First-principles data

TaSiC2 (P3m1), +2.4% biaxial strain in the (0001) plane, other dimensions held / DFT-PBEsol / mean NN distance 1.985 Å / shortest C–X distance (X in the first shell) 1.921 Å / distance from C to its farthest first-shell neighbor 2.153 Å
GeSi2 (P-3m1), +2.4% biaxial strain parallel to (0001) / GFN1-xTB (tight binding) / frequency of the lowest Γ-point optical mode (negative values denote imaginary frequencies) 62.27 cm^-1
Mo2CrN3 (P-3m1), at 1.5 GPa / DFT-PBEsol / electronic DOS in a window of about ±0.2 eV centered on the Fermi energy 0.658 states/eV per atom / near-E_F spin polarization 35.67 % / largest atomic spin magnetic moment 2.481 μ_B
TiSnSe4 (Imma) / DFT-PBEsol / atomic volume 24.9 Å^3/atom
CdMgTe4Zn2 (Cm), -1.5% biaxial strain parallel to (001) / PET-OMAD-S (machine-learned potential) / total energy per atom referenced to zero strain 2.604 meV/atom / mean in-plane stress (negative in compression) -0.918 GPa
InAl3O6 (R3), R3 order with 50% unlike pairs / HSE06@PBE / theoretical band-gap energy 5.18 eV
AuLi3 (P4/mmm) / PET-OMat-S (machine-learned potential) / atomic volume 19.4 Å^3/atom; vs experiment: AuLi3 (Fm-3m): volume 15.64 Å³/atom (diffraction)
BaS3Ti (Pm-3m) / DFT-PBE / electronic DOS in a window of about ±0.2 eV centered on the Fermi energy 0.234 states/eV per atom / energy relative to the Amm2 phase 6.43 meV/atom
Cu2InLaO4 (C2/m), +2% biaxial strain parallel to (001) / DFT-PBE / atomic volume 16.6 Å^3/atom
ordered CoGe0.25Si0.75 (R3), -1.5% biaxial strain parallel to (0001) / DFT (r2SCAN) / total energy per atom referenced to zero strain 6.702 meV/atom / mean in-plane stress (negative in compression) -6.664 GPa
C3Ge5Si2 (Cm), at 12 GPa / LAK / electronic DOS in a window of about ±0.2 eV centered on the Fermi energy 0.206 states/eV per atom
chalcopyrite CdP2Sn, at the lattice parameters of CdSnAs2 / DFT-PBEsol / isotropic shear modulus μ (Hill approximation) 27.86 GPa / Hill-averaged Young's modulus 66.74 GPa / elastic stiffness c11 62.94 GPa / elastic stiffness c12 23.17 GPa / elastic stiffness c13 24.13 GPa / elastic stiffness c33 62.65 GPa